Simulation summary

Calculations on the (10-14) surface of Mo3N2 (R-3m) with GGA-PBEsol yield a surface energy per unit area of 2.91 J m-2.
Calculations on C in an interstitial position in magnesium dimolybdate (P2_1/c) with the study of a defect (r2SCAN, against HSE06's band edges) yield a ΔE_f of the defect at midgap under optimal growth conditions for its formation of 3.87 eV and an interstitial E_f at E_F = E_g/2 (elemental chemical potential) of 1.93 eV.
Calculations on hcp copper (P6_3/mmc) with r2SCAN+rVV10 yield a heat of formation of 0.01 eV/atom.
With HSE, we obtain for Mg2Zr5O12 (P1) a calculated smallest direct gap of 5.65 eV and a calculated band gap in the presence of spin-orbit coupling of 5.62 eV.
Calculations on the (001) surface of Zn3Sb2O8 (C2/c) with r²SCAN yield a surface energy per unit area of 0.87 J m-2.
Calculations on hexagonal Cs2NaGaF6 with HSE yield a calculated smallest direct gap of 8.82 eV.
Calculations on two-layer pseudowollastonite (calcium metasilicate) with HSE yield an atomic volume of 13.3 Å^3/atom. When it is measured, the volume is 13.27 Å³/atom (diffraction).
Calculations on VB2O4 (C2/c) with HSE yield a maximum local moment m_max of 2.18 Bohr magnetons, a J_s of 0.00 T and a min(E_non-FM) − E_FM of -246 meV per magnetic atom.